Simulation summary

| Compound | Space group | System | experimental value | Method | Result |
|---|---|---|---|---|---|
| CdZn3Se2Te2 | Pmm2 | - | - | WC | directionally averaged hole effective mass (harmonic mean) 0.170 m₀ |
| Na$_5$InF$_8$ | #166 | initial structure: C2/m | - | PBEsol+D3(BJ) | formation enthalpy -2.8 eV per atom |
| ScZrNi4Al2 | P-6m2 | - | - | DFT-LDA | electronic density of states near the Fermi level (within about 0.2 eV) 0.752 states/eV per atom |
| KTaO3 | Pm-3m | +2% biaxial strain in the (110) plane | unstrained KTaO3 (Pm-3m): volume = 12.69 Å³/atom (298 K, diffraction) | MACE-MPA-0 (machine-learned potential) | atomic volume 13 Å3/atom |